First-principles data

| Crystal | Symmetry | System | observed | Method | Remark | Result |
|---|---|---|---|---|---|---|
| (010)-oriented orthorhombic Sn2Si3CGe4 surface | Imm2, #44 | thickness t = 7.9 Å | - | PET-OMat-S (machine-learned potential) | - | surface energy 0.84 J m-2 |
| (11-20)-oriented hexagonal vanadium diboride surface | - | thickness t = 9.0 Å | VB2 (P6/mmm): work function = 3.98 eV (extrapolated to 0 K from linear high-temperature dependence) | MS2 | - | WF 5.15 eV |
| monoclinic ordered W0.5Mo0.5Si2 | C2/m, #12 | - | - | DFT-PBE | - | cell parameter a 8.504 angstrom; lattice constant b 3.224 angstrom; cell parameter along the c axis 12.47 angstrom; density ρ 7.964 g/cm3; mean distance to the closest neighbouring atom 2.606 angstrom; angle between the a and c axes of the conventional cell 106.9 degrees |
| ScCu2AlO4 | C2/m | - | - | MACE-MPA-0+D3(BJ) (machine-learned potential) | without LO-TO splitting | top zone-centre optical mode 720 cm^-1 |
| hexagonal sodium bismuthide | P63/mmc, #194 | - | Na3Bi (P63/mmc): band gap = 0.36 eV (film, 1 layer, 5 K, scanning tunnelling spectroscopy) | DFT-HSE06 | - | calculated energy band gap 0.24 eV |
| scrutinyite-type tin dioxide | - | - | SnO2 (Pbcn): band gap = 3.74 eV (film, optical transmission) | DFT-PBE | - | calculated lowest direct band-gap energy E_dir 1.113 eV |
| (110)-oriented tetragonal CrMoB2 surface | I41md, #109 | thickness t = 6.4 Å | - | WC | doubtful | WF 4.80 eV |
| (11-20)-oriented PbSb2O6-type calcium metaantimonate surface | - | thickness t = 5.3 Å | - | MACE-MPA-0 (machine-learned potential) | - | surface energy 1.09 J m-2 |
| Mg2AgAu | Fm-3m | - | - | EAM (force field) | - | volume 19.4 Å3/atom |
| monoclinic ordered Pt3Si0.5Ge1.5 | C2/m, #12 | - | - | DFT-r2SCAN | doubtful: it includes the strain energy of another functional's geometry | ΔE_mix vs. Cmcm Pt3Ge2 and Cmcm Pt3Si2 8.705 meV per atom |
| (100)-oriented orthorhombic Sn7La3 surface | Cmmm, #65 | thickness t = 6.8 Å | - | PW91 | - | N(E) within ~0.2 eV of EF 0.596 states/eV per atom |
| Te (tellurium) | - | (0001)-cut slab, roughly 8 angstroms thick | - | DFT-PBEsol | doubtful | mean distance to the closest neighbouring atom 2.867 angstrom |
| (100)-oriented monoclinic Cu5Ni surface | C2/m, #12 | thickness t = 4.1 Å | - | DFT-PBEsol | doubtful | WF 4.94 eV |
| trigonal ordered In0.5Ga0.5Se | P-3m1, #164 | 2D sheet, 1L | - | PBE+D3(BJ) | - | mean distance to the closest neighbouring atom 2.572 angstrom; thickness d from the bottommost to the topmost atom 5.126 angstrom; cell parameter a 3.892 angstrom |
| MoPt2 | Immm | - | - | DFT-PBEsol | - | N(E) within ~0.2 eV of EF 0.594 states/eV per atom; average electron speed at the Fermi level 5.470 10⁵ m/s |
| In3GaSe3S | Pm | - | - | PBEsol+D3(BJ) | doubtful: it includes the strain energy of another functional's geometry | ΔHf -0.48 eV/atom |